La₂ScTiO₆ (Fm3̄m, #225); PBE; density of states within about 0.2 eV of the Fermi level 0.346 states/eV per atom
Co₂Ag (I4/mcm, #140); PBEsol; density of states within about 0.2 eV of the Fermi level 0.976 states/eV per atom; spin polarisation near the Fermi level -66.59 %; largest spin moment on one atom 1.773 μB
rorisite (CaFCl) (P4/nmm, #129), P = 2.5 GPa; PBE; computed smallest direct gap 5.582 eV
Ru4GeSi (P-6m2); r2SCAN; density of states within about 0.2 eV of the Fermi level 0.868 states/eV per atom; spin polarisation near the Fermi level -48.26 %; largest spin moment on one atom 1.079 μB
WTe2, sheet; LDA; ionization energy 4.98 eV
WS₂ (tungsten disulfide), sheet; LDA; work function 5.87 eV
Pt5NiGe3Si (Amm2), +0.75% shear strain between [010] and [100]; MACE-MPA-0 (machine-learned potential); energy relative to the unstrained cell 0.127 meV/atom; shear stress 0.348 GPa
YScTa₂O₈ (C2, #5), (001)-plane biaxial strain: +1.5%, cell clamped out of plane; PBE; energy relative to the unstrained cell 4.670 meV/atom; mean in-plane stress, positive in tension 4.632 GPa
Zr₂NbCN₂ (Cm, #8), Cm ordering, 67% unlike pairs; LDA (remark: doubtful: the average over energy may be far from the value at the Fermi level itself, and can even change the other way); density of states within about 0.4 eV of the Fermi level 0.476 states/eV per atom
Ga₂Al₃N₄As (Imm2, #44); MACE-MPA-0 (machine-learned potential); volume 13.1 Å³ per atom
PdAu (R-3m), +1.6% biaxial strain in the (0001) plane; PBE (remark: without LO-TO splitting); highest zone-center phonon 188 cm⁻¹
K₂BrI (P4/mmm, #123); PBE; density 3.195 g/cm³; mean distance to the nearest neighbour 3.609 Å; lattice constant a 4.200 Å; lattice constant c 8.396 Å; mean distance from the K site to its 14 nearest neighbours 3.878 Å
W2Mo2S7Se (P3m1), at 1.5 GPa; r2SCAN+D3(BJ); lattice constant a 3.172 Å; lattice constant c 24.38 Å; density 6.744 g/cm³; mean distance to the nearest neighbour 2.409 Å; shortest distance from S to its first shell of neighbours 2.397 Å; longest distance from S to its first shell of neighbours 2.404 Å
NbMoN₂ (P6̄m2, #187), P = 15 GPa; PBEsol; lattice constant a 2.851 Å; lattice constant c 11.12 Å; density 9.200 g/cm³; mean distance to the nearest neighbour 2.147 Å; shortest distance from N to its first shell of neighbours 2.130 Å; longest distance from N to its first shell of neighbours 2.180 Å
α-titanium, under biaxial strain of -2.4% in the (0001) plane; PBE; density of states within about 0.2 eV of the Fermi level 1.075 states/eV per atom; mean Fermi velocity 2.680 10⁵ m/s; energy relative to the unstrained cell 13.45 meV/atom; mean in-plane stress, positive in tension -5.173 GPa
Sn₆S₅Se (P2/m, #10); PBEsol; formation energy -0.46 eV per atom
VZr₂Se₆ (P3̄m1, #164); r2SCAN+rVV10; density of states within about 0.2 eV of the Fermi level 0.282 states/eV per atom; spin polarisation near the Fermi level 69.56 %; largest spin moment on one atom 1.497 μB
In₂AgCu (P6̄m2, #187); PBE; volume 19.9 Å³ per atom
Ba₂HfZrP₄ (P4mm, #99); MACE-MPA-0 (machine-learned potential); volume 29.1 Å³ per atom
LuAuSn (F-43m), -1.6% uniaxial strain along [001]; PBE; volume 24.3 Å³ per atom; vs measured: unstrained LuAuSn (F-43m): volume = 23.58 Å³/atom (diffraction)
HgZn₅S₅Te (P3m1, #156); MACE-MPA-0 (machine-learned potential); bulk modulus 59 GPa
InGaV₂O₈ (P3̄m1, #164); PBE+U; magnetic moment 0.00 μB per atom
FeMn₂ (P3̄m1, #164); PBE (remark: doubtful); formation energy 0.10 eV per atom
CdZnHg2Te4 (P-42m), +2% uniaxial strain along [001]; Stillinger-Weber (force field); lowest optical phonon at the zone centre (negative if imaginary) 55.85 cm⁻¹